Calculated properties

PtZrSn2S4Se4, 2D form, ΔL/L_0 = +3% along the in-plane direction orthogonal to a shortest lattice vector, other dimensions clamped
functional: DFT (r2SCAN)
calculated energy band gap: 0.8 eV

OsV6Ge [#200]
functional: DFT-PBE
mean atomic volume: 14 Å3/atom

monoclinic yttrium(III) oxide [#12]
functional: vdW-DF-cx
mean atomic volume: 14 Å3/atom
observed: Y2O3 (Ia-3): volume 14.87 Å³/atom (diffraction)

Ga4AlP5 [Imm2]
functional: DFT-PBE
unit-cell parameter a: 3.896 Å
lattice constant b: 19.46 Å
length of lattice vector c: 5.501 Å
density ρ: 3.669 g/cm³
average nearest-neighbour interatomic distance: 2.381 Å
distance from aluminum to the closest atom in its first coordination shell: 2.379 Å

LuSc2AlN4 [I4/mmm], at 6 GPa
functional: SevenNet-0 (machine-learned potential)
mean atomic volume: 11 Å3/atom

Ti3GaN4 [P3m1]
functional: SevenNet-l3i5 (machine-learned potential)
formation enthalpy: -1.2 eV/atom

InB2P3 [#44]
functional: DFT-PBEsol
density ρ: 4.202 g/cm³
average nearest-neighbour interatomic distance: 2.066 Å
unit-cell parameter a: 3.409 Å
lattice constant b: 10.45 Å
length of lattice vector c: 5.086 Å
mean B-site bond distance (CN = 4): 2.012 Å

Mo2WNb [#6]
functional: DFT (LDA)
calculated energy band gap: 0.0 eV

Mn2HfTiO6 [R3]
functional: PBE0
net spin moment: 0.0 μB per atom

LiVF5 [C2/c], spins ferromagnetic
functional: DFT-PBEsol
remark: doubtful
maximum local spin moment: 0.941 μB

BiPtBa [#198]
functional: DFT-PBE
lowest q = 0 optical phonon frequency ν_opt (minus sign if imaginary): 30.86 1/cm

IrPtNi2Si4 [Pm]
functional: WC
remark: doubtful: it includes the strain energy of another functional's geometry
formation enthalpy: -0.6 eV/atom

Bi3Sn3Th2 [#166], -3% [0001] uniaxial strain
functional: DFT-PBEsol
remark: doubtful
density of states N(E) averaged over approximately E_F ± 0.2 eV: 0.640 states/eV per atom
strain-induced change in total energy: 7.553 meV per atom

Zn2CaGe2 [#129]
functional: DFT-PBEsol
density of states N(E) averaged over approximately E_F ± 0.2 eV: 0.196 states/eV per atom

CoW4P [#124]
functional: DFT-PBE
density ρ: 16.12 g/cm³
average nearest-neighbour interatomic distance: 2.499 Å
unit-cell parameter a: 5.877 Å
length of lattice vector c: 4.924 Å
mean W-site bond distance (CN = 15): 2.895 Å

LaLuTa2O8 [P2]
functional: SCAN
harmonic average of the effective mass of holes over crystal directions: 2.470 m_e

AsAl3B2N6 [#156]
functional: rev-vdW-DF2
mean atomic volume: 10 Å3/atom

Zn2STe [#115], (001) biaxial strain, ε_∥ = -3%, ε_⊥ = 0
functional: Stillinger-Weber (force field)
strain-induced change in total energy: 33.72 meV per atom
average in-plane stress (tensile positive): -8.162 GPa

B2 ZnAu [#221], pressure: 15 GPa
functional: PET-MAD-S 1.6 (machine-learned potential)
mean atomic volume: 14 Å3/atom
observed: ZnAu (Pm-3m) at ambient pressure: volume 16.23 Å³/atom (diffraction)

Ag2BrI [#12], +2.4% [010]/[100] shear strain
functional: GFN1-xTB (tight binding)
strain-induced change in total energy: 1.064 meV per atom
shear stress: 0.524 GPa

L12 NiFe3 [#221]
functional: DFT-PBEsol
net spin moment: 1.5 μB per atom

Sc3In2N5 [R-3m], -3.6% uniaxial strain along [0001], other dimensions held
functional: DFT-PBEsol
average nearest-neighbour interatomic distance: 2.229 Å
distance from indium to the closest atom in its first coordination shell: 2.285 Å
largest In–ligand distance in the first coordination shell: 2.287 Å

FePtNi6 [P4/mmm], +4.5% biaxial strain in the (001) plane, other dimensions held
functional: EAM (force field)
strain-induced change in total energy: 47.66 meV per atom
average in-plane stress (tensile positive): 13.02 GPa

wurtzite gallium(III) nitride [#186], (0001) biaxial strain, ε = +1.5%
functional: DFT (r2SCAN)
mean atomic volume: 12 Å3/atom
observed: unstrained GaN (P63mc): volume 11.52 Å³/atom (diffraction)

B2NP [#187], pressure: 3 GPa
functional: r²SCAN+D3(BJ)
electron band mass: 0.11 m_e

Zr2BiNaO6 [#99]
functional: DFT-PBE
remark: doubtful
calculated energy band gap: 2.8 eV

zincblende boron phosphide
functional: DFT-PBE
VRH Poisson's ratio: 0.126
theoretical Vickers hardness (H_v, empirical model): 24.41 GPa
longitudinal wave speed c_L in a polycrystal: 11.33 km/s
polycrystalline shear wave velocity: 7.410 km/s
elastic-constant Debye temperature T_D: 1062 K
observed: Poisson's ratio 0.19, microindentation hardness 37 GPa (sphalerite, low-temperature form), Debye temperature 950 K (calorimetric, T→0 limit from published cryogenic heat capacities)

GaInSe2, 2D form, uniaxial ε = +2% along the shortest lattice translation
functional: PET-OMat-S+D3(BJ) (machine-learned potential)
lowest q = 0 optical phonon frequency ν_opt (minus sign if imaginary): 41.58 1/cm

TiSnPb2O6 [#99]
functional: DFT-PBE
harmonic average of the effective mass of holes over crystal directions: 0.640 m_e

WSe2, sheet, +2% biaxial strain in its plane
functional: DFT-PBE
E_vac − E_VBM: 5.2 eV

InP [P-6m2]
functional: DFT-PBE
mean atomic volume: 22 Å3/atom
observed: InP (F-43m): volume 25.03 Å³/atom (diffraction)

BiSbS3 [#160]
functional: PBE+D3(BJ)
mean atomic volume: 25 Å3/atom